Calculated properties

Formula  Space group  Case  Method  Result  measured
magnesium iron oxide (MgFeO₂)  R3̄m  +0.8% biaxial strain in the (0001) plane  PBEsol  magnetization M 1.00 Bohr magnetons per atom  -
Si2GeSn  P3m1  +2.4% biaxial strain in the (11-20) plane  r2SCAN  strain component in the direction normal to (112̄0) -1.563 %  -
Heusler NbRu₂Al  -  at 1.5 GPa  PET-OMat-S (machine-learned potential)  cell volume per atom 14.8 Å^3/atom  NbRu2Al (Fm-3m) at ambient pressure: volume 14.43 Å³/atom (diffraction)
ordered LuIn₀.₅Ga₀.₅O₃  P3̄m1  -  WC  hole eff. mass (directional harmonic avg.) 0.560 m_e  -